## WSeTe (space group P-6m2, #187), Nb atom occupying a W lattice site (Nb_W) (next to 6 Te), -0.5% biaxial strain in the (0001) plane, 1/8 doping
optB88-vdW results
computed widest gap near the Fermi level: 0.419 eV
computed gap between filled and empty levels: 0.000 eV

## InGa₃O₆ (indium gallium oxide) (space group Cm, #8)
RPBE results
computed widest gap near the Fermi level: 2.073 eV
computed gap between filled and empty levels: 2.073 eV
lab value: (In0.25Ga0.75)2O3 (alloy): band gap 4.55 eV (PLD film)

## Ge₅SiN₈ (space group R-3m, #166)
TPSS results
computed widest gap near the Fermi level: 2.199 eV
computed gap between filled and empty levels: 2.199 eV

## Mg₅ZnCdSe₇ (magnesium zinc cadmium selenide) (space group Imm2, #44), neutral vacant Se site (Va_Se) (site 2 of 7), 28 atoms/cell
r2SCAN+rVV10 results
computed widest gap near the Fermi level: 1.190 eV
computed gap between filled and empty levels: 1.190 eV

## Mg₃InGaO₆ (magnesium indium gallium oxide) (space group R3m, #160), N atom occupying an O lattice site (N_O) (site 3 of 6), 1 in every 18 substituted
HSE06@PBE results
remark: doubtful
computed widest gap near the Fermi level: 1.977 eV

## Al₃InSb₄ (aluminum indium antimonide) (space group P-43m, #215), Ge atom occupying a Sb lattice site (Ge_Sb), dopant: Ge, 25%
WC results
computed widest gap near the Fermi level: 0.677 eV
computed gap between filled and empty levels: 0.000 eV

## W₂Mo₂SSe₇ (space group Cm, #8), vanadium atom occupying a Mo lattice site (site 2 of 2), dopant: V, 25%
LDA+U results
remark: doubtful: the moment doesn't fit the electron count, so bands are partly filled on this k-mesh
computed widest gap near the Fermi level: 0.426 eV
computed gap between filled and empty levels: 0.000 eV

## diamond cubic Si (space group Fd-3m), neutral H interstitial, 32-atom cell
r²SCAN results
computed widest gap near the Fermi level: 0.489 eV
computed gap between filled and empty levels: 0.000 eV
lab value: undoped Si (Fd-3m): band gap 1.11 eV (300 K)

## Pb₃BrI₅ (space group P3m1, #156), Se atom occupying an I lattice site (Se_I) (site 1 of 5), 1 in every 20 substituted
HSE03 results
computed widest gap near the Fermi level: 2.328 eV
computed gap between filled and empty levels: 0.039 eV
net spin moment of the cell: 1 μB
largest spin moment on one atom: 0.278 μB

## HfSSe (space group P3m1), neutral Se-on-S antisite, 27-atom cell
optB88-vdW results
computed widest gap near the Fermi level: 0.645 eV
computed gap between filled and empty levels: 0.645 eV

## GaAlN₂ (gallium aluminum nitride) (space group P3m1, #156), neutral Al antisite on the Ga site (Al_Ga), 36-atom supercell at +0.5% (0001) epitaxial strain
PBE+D3(BJ) results
computed widest gap near the Fermi level: 2.982 eV
computed gap between filled and empty levels: 2.982 eV

## HfGe₂TiO₈ (space group Cmmm, #65), Sb atom occupying a Ge lattice site (Sb_Ge), 1 in every 4 substituted
GGA-PBE results
computed widest gap near the Fermi level: 1.236 eV
computed gap between filled and empty levels: 0.000 eV

## ZnTe (space group F-43m), Se substituting for Te, 1 in 16
GGA-PBEsol results
computed widest gap near the Fermi level: 1.179 eV
computed gap between filled and empty levels: 1.179 eV
lab value: undoped ZnTe (cubic, F-43m): band gap 2.26 eV (300 K)

## Ge3Si3N8 (space group Pm)
GGA-PBE results
computed widest gap near the Fermi level: 3.398 eV
computed gap between filled and empty levels: 3.398 eV

## GeSi₅N₈ (space group Pm, #6), Sb atom occupying a Si lattice site (Sb_Si) (site 5 of 5), dopant: Sb, 10%
GGA-PBE results
computed widest gap near the Fermi level: 1.881 eV
computed gap between filled and empty levels: 0.000 eV

## In₂Ga₂SSe₃ (space group P3m1, #156), neutral vacant Se site (Va_Se) (site 2 of 3), +1% biaxial epitaxial strain on (0001) (ordered-phase indexing), 32-atom simulation cell
HSE06@PBE results
remark: doubtful: the k-points may have missed a band edge, or a crossing of bands
computed widest gap near the Fermi level: 0.387 eV

## Pb₃ZrTi₂O₉ (lead zirconium titanium oxide) (space group Pm, #6), In atom occupying a Ti lattice site (In_Ti) (6-fold site), 1 in every 4 substituted
PBE+U results
computed widest gap near the Fermi level: 2.382 eV
computed gap between filled and empty levels: 0.000 eV

## MoWSe₄ (molybdenum tungsten selenide) (space group P-6m2, #187), Bi atom occupying a Se lattice site (Bi_Se) (next to 3 Mo), 1 in every 16 substituted
r2SCAN+rVV10 results
computed widest gap near the Fermi level: 0.705 eV
computed gap between filled and empty levels: 0.000 eV
lab value: Mo0.5W0.5Se2 (monolayer, P63/mmc): optical gap 1.63 eV (monolayer, 12 K, photoluminescence)

## La₂ScAlO₆ (lanthanum scandium aluminum oxide) (space group R-3, #148), Ti atom occupying a Sc lattice site (Ti_Sc), 1 in every 4 substituted
vdW-DF-C09 results
computed widest gap near the Fermi level: 3.716 eV
computed gap between filled and empty levels: 0.000 eV

## Mg₂Zn₅O₇ (magnesium zinc oxide) (space group R3m, #160)
HSE results
computed widest gap near the Fermi level: 2.745 eV
computed gap between filled and empty levels: 2.745 eV

## InGaN₂ (indium gallium nitride) (space group Cm, #8)
HSE06@PBE results
computed widest gap near the Fermi level: 1.468 eV
computed gap between filled and empty levels: 1.468 eV
lab value: In0.5Ga0.5N (alloy, wurtzite, P63mc): band gap 1.75 eV (film, 295 K, optical absorption)

## MgZnO₂ (magnesium zinc oxide) (space group P4/mmm, #123)
DFT-LDA results
computed widest gap near the Fermi level: 1.470 eV
computed gap between filled and empty levels: 1.470 eV
lab value: Mg0.5Zn0.5O (alloy): band gap 4.5 eV (film, metastable solid solution)

## RbSbF₆ (space group R-3, #148), neutral vacant F site (Va_F), 24 atoms/cell
HSE06@PBE results
computed widest gap near the Fermi level: 3.462 eV
computed gap between filled and empty levels: 2.010 eV
net spin moment of the cell: 1 μB
largest spin moment on one atom: 0.249 μB

## Cd₂SSe (space group P3m1, #156)
HSE results
computed widest gap near the Fermi level: 1.849 eV
computed gap between filled and empty levels: 1.849 eV

## LaYH6O6 (space group P-6), neutral Li interstitial, 28-atom cell
HSE results
computed widest gap near the Fermi level: 3.843 eV
computed gap between filled and empty levels: 1.074 eV
net spin moment of the cell: 1 μB
largest spin moment on one atom: 0.052 μB

## Al₂PAs (space group P-4m2, #115), S atom occupying an As lattice site (S_As), 1 in every 8 substituted
rev-vdW-DF2 results
computed widest gap near the Fermi level: 1.262 eV
computed gap between filled and empty levels: 0.000 eV

## Al₃PAs₂ (space group I-4m2, #119)
r²SCAN results
computed widest gap near the Fermi level: 1.793 eV
computed gap between filled and empty levels: 1.793 eV

## defect chalcopyrite ZnGa₂S₄, Sb atom occupying a Zn lattice site (Sb_Zn), 1 in every 5 substituted
mBJ results
computed widest gap near the Fermi level: 1.343 eV
computed gap between filled and empty levels: 1.108 eV

## InScAl₄N₆ (indium scandium aluminum nitride) (space group P3m1, #156)
HSE results
computed widest gap near the Fermi level: 2.800 eV
computed gap between filled and empty levels: 2.800 eV

## 3C-SiC (space group F-43m), In substituting for Si, 1 in 16
HSE results
computed widest gap near the Fermi level: 1.901 eV
computed gap between filled and empty levels: 0.000 eV
net spin moment of the cell: 1 μB
largest spin moment on one atom: 0.078 μB
lab value: undoped SiC (β, sphalerite, F-43m): band gap 2.3 eV (298 K)

## orthorhombic Cd₂SnO₄, Al atom occupying a Cd lattice site (Al_Cd), 1 in every 8 substituted
GGA-PBEsol results
computed widest gap near the Fermi level: 0.222 eV
computed gap between filled and empty levels: 0.000 eV

## SnGe₃SSe₃ (space group Pm, #6)
GGA-PBE results
computed widest gap near the Fermi level: 0.750 eV
computed gap between filled and empty levels: 0.750 eV